DFT results

compound, space group, case, observed, theory, remark, calculated band gap [eV]
dipotassium monoxide (K2O), P63/mmc, -, -, HSE06, -, 3.70
germanium (Ge), P21, -, -, HSE06, -, 0.29
RhSF, C2/m, -, -, r²SCAN, -, 1.01
Sr2Os2O7 (strontium osmium oxide), Fd-3m, -, -, HSE06, -, 1.01
Ni7Mn23O40 (nickel manganese oxide), P-1, -, -, r2SCAN+U, -, 0.35
MnFeIn2O6 (manganese iron indium oxide), R3m, -, -, r2SCAN+U, -, 0.86
SnWO3 (tin tungsten oxide), P-1, non-spin-polarized, -, r2SCAN+rVV10, -, 0.34
VTlH (vanadium thallium hydride), Pmm2, -, -, r²SCAN, -, 0.00
Cr2MoO6, Pbcn, -, -, r2SCAN+U, -, 0.77
SmMoRuSi2 (samarium molybdenum ruthenium silicide), I-4m2, -, -, GGA-PBEsol, 4f levels left out, 0.00
LaAlO3, P-1, -, "LaAlO3 (R-3c): band gap 5.6 eV (single crystal, optical measurement)", r²SCAN, -, 4.92
wurtzite aluminium nitride, P63mc, -, "band gap 6.28 eV (wurtzite, 300 K)", HSE06, -, 5.62
beta-Si3N4, P63/m, -, Si3N4 (amorphous): band gap 5.0 eV (approximate value), r²SCAN, -, 4.99
silicon sesquitelluride (Si2Te3), R-3, -, Si2Te3 (P-31c): band gap 2.2 eV, HSE06, -, 1.83
cupric molybdate (CuMoO4), P21, -, -, r2SCAN+U, -, 1.89
Sn2Sr6NF, Fm-3m, -, -, r2SCAN+rVV10, -, 0.17